Computed values

Calculations on NbRuSi (No. 216) with LDA yield a min. optical phonon freq. at Γ (imag. as negative) of 206.1 cm-1.
Calculations on β-SiC with revPBE yield a computed band gap E_g of 1.36 eV. In experiments on it, the band gap is 2.3 eV (β, sphalerite, 298 K).
Calculations on ordered Mg0.5Zn0.5O (No. 187) (ε_biax = -2% in the (0001) plane) with PET-MAD-S 1.6 (machine-learned potential) yield an atomic volume of 10.9 Å³ per atom.
With PBEsol, we obtain for HfTi2CN2 (P-3m1) a ρ_0λ within the basal plane of 8.218 10⁻¹⁶ Ω m², a c-axis resistivity–mean free path product of 12.20 10⁻¹⁶ Ω m², a Poisson's ratio (Voigt–Reuss–Hill average) of 0.215, a polycrystalline longitudinal sound velocity of 7.804 km/s, a transverse wave speed c_T in a polycrystalline solid of 4.704 km/s and an elastic-constant Debye temperature T_D of 712.1 K.
Calculations on Nb3MoN4 (P-6m2) with r2SCAN yield a D(E) averaged from about 0.2 eV below to about 0.2 eV above E_F of 0.255 states/eV per atom, a G_H of 192.4 GPa, an aggregate Young's modulus Y (VRH) of 485.5 GPa, an elastic constant C11 of 618.8 GPa, an elastic constant C12 of 220.5 GPa and an elastic constant C13 of 181.9 GPa.
Calculations on CsO (No. 71) (ε_biax = +1.2% in the (001) plane) with PBEsol (remark: without LO-TO splitting) yield a highest Γ-point phonon frequency of 834 cm-1. As measured, unstrained CsO (Immm) has a highest zone-centre phonon of 742 cm⁻¹ (by Raman scattering).
With PBE, we obtain for TiSiO4 (No. 119) (remark: doubtful: the cell's symmetry or starting geometry may have kept it from a lower structure) an electron effective mass of 3.68 m0.
Calculations on B2 RuAl (No. 221) (ε_biax = +1.6% in the (001) plane) with PBEsol yield a computed band gap E_g of 0.00 eV. In the lab, unstrained RuAl (Pm-3m) shows a band gap of 0 eV (metallic, no gap).
Calculations on D022 NbAl3 (No. 139) (under uniaxial strain of -2% in the [110] direction) with PBEsol (remark: doubtful) yield a dimensionless electron–phonon coupling λ_el-ph of 0.066 and a mean free path l_e of conduction electrons at 300 K of 44.61 nm.
Calculations on RuMo (No. 166) (at the lattice parameters of RuRh) with r2SCAN yield a ρ_0λ within the basal plane of 3.965 10⁻¹⁶ Ω m² and a c-axis resistivity–mean free path product of 5.703 10⁻¹⁶ Ω m².
With PBEsol, we obtain for WGeSi (Fdd2) a heat of formation of -0.08 eV atom⁻¹.
With PET-MAD-S 1.6 (machine-learned potential), we obtain for fluorite-type CoSi2 (No. 225) a min. optical phonon freq. at Γ (imag. as negative) of 302.1 cm-1.